First-principles data

formula  symmetry  case  method  remark  result  experimental value
LaNi12  I4/mmm  -  r2SCAN meta-GGA  -  atomic volume 12.2 Å^3/atom  -
Ge24Se5  Imm2  temperature: 300  Boltzmann equation in r2SCAN  without scattering by electrons; metallic, and in good metals electrons carry most of the heat; the lattice part leaves out scattering by electrons, so may be too high  lattice thermal conductivity (κ_xx + κ_yy + κ_zz)/3 at room temperature (r2SCAN, BTE) 4.05 W m-1 K-1  -
ferroelectric LiTaO3  R3c  (11-20) surface  r2SCAN meta-GGA  perhaps lowered by a distortion  surface energy 1.44 J/m²  -
RbAuAl₂Te₄  C2/c  -  r2SCAN meta-GGA  -  crystallographic density D_x 4.56 g/cm3; energy relative to the most stable decomposition products 59 meV atom⁻¹; E_coh per atom 3.18 eV atom⁻¹  -
Nb₁₇V₆Tc₈O₁₆  I4/mmm  -  r2SCAN meta-GGA  -  formation energy per atom -1.63 eV atom⁻¹  -
Cu3In  I4/mmm  -  DFT-LDA  -  bulk modulus B 149 GPa  -
BeAl₂S₄  I4̄  -  r2SCAN meta-GGA  -  atomic volume 19.1 Å^3/atom  -
Ca₂Nd₂O₃N  R3̄m  -  r2SCAN meta-GGA  -  atomic volume 15.2 Å^3/atom  -
α-GeSe  Pnma  temperature: 600, bands: hse06, carriers: electrons, doping: 19  strained cells' levels (r2SCAN, without spin-orbit coupling)  -  electron deformation potential 4.9 eV  -
ordered Ga₁.₅Al₀.₅O₃  R3  -  HSE06 hybrid DFT  -  computed bandgap 5.21 eV  Ga1.5Al0.5O3 (alloy, monoclinic beta, C2/m): band gap = 5.15 eV (film, XPS energy loss onset)
NaBeP  P63/mmc  -  HSE06 with spin-orbit coupling where it matters, over all directions  -  average electron effective mass 0.56 m_e  -
NbTeS₄  Cmc2₁  -  vdW-DF3-opt2  -  atomic volume 22.9 Å^3/atom  -